DFT results

formula  space group  functional  result  lab value
Al2O2(O2)  No. 12  HSE06  mean atomic volume 9.4 Å³ per atom  Al2O2(O2) (Pnma): volume = 9.87 Å³/atom (diffraction)
Li3LaSb2  No. 164  r²SCAN  calculated Kane energy at the minimum direct band gap 1.77 eV  -
calcium metaborate(I)  -  r²SCAN  electronic dielectric constant 2.73; minimum optical vibrational frequency 75 cm⁻¹; highest zone-centre phonon wavenumber with the longitudinal-optical (LO) correction 1604 cm⁻¹; polar coupling factor 1/ε(∞) − 1/ε(0) 0.230  -
CaMg2GaN3  No. 160  HSE06  calculated band-gap energy 2.19 eV  -
ordered Ba0.5Sr0.5Be2P2  No. 123  HSE06  calculated lowest direct bandgap 0.86 eV  -
YAl3C3  P63/mmc  r2SCAN+rVV10  theoretical density 3.92 g/cm^3; energy relative to competing phases -82 meV per atom; atomization energy per atom 5.98 eV/atom  -
antiperovskite Rb3OBr  -  the Wannier-Mott model (on r2SCAN's masses and permittivity)  Wannier–Mott exciton Rydberg energy Ry* 0.461 eV; effective Bohr radius of the Mott-Wannier exciton 5.5 Å  -
GaSiSe  No. 166  HSE06+D3  ΔHf -0.44 eV/atom  -
Cs2PdPb6  No. 189  r2SCAN+rVV10  theoretical density 7.81 g/cm^3; energy relative to competing phases 73 meV per atom; atomization energy per atom 2.95 eV/atom; DOS at EF 0.50 per eV per atom  -
CsCuC2  No. 131  HSE06  calculated lowest direct bandgap 2.75 eV  -
Ir2BeB2  No. 139  r2SCAN+rVV10  mean atomic volume 9.9 Å³ per atom  -
Bi2MgO3(TeO3)  No. 146  r²SCAN  electronic dielectric constant 4.38; wavenumber of the lowest optical phonon at the Γ point 93 cm⁻¹; highest zone-centre phonon wavenumber with the longitudinal-optical (LO) correction 776 cm⁻¹  -